Calculated properties

evGW@r2SCAN predicts that CdPb4S5 in I4/mmm, tetragonal (ε_[100] = +1%, uniaxial) has a computed band gap of 1.27 eV. DFT (PBEsol) predicts that SrPbMo2O8 in I-4, tetragonal has a computed band gap of 2.90 eV. r2SCAN meta-GGA predicts that Ti9O17 in P-1 (+2% biaxial strain in the (010) plane) has a volume of 10.8 Å³/atom. Experimentally, unstrained Ti9O17 (P-1) has a volume of 10.45 Å³/atom (diffraction). r2SCAN meta-GGA predicts that LiTiPb2O6 in R3, rhombohedral (ε_[1-100] = +3%, uniaxial) has a computed band gap of 0.00 eV.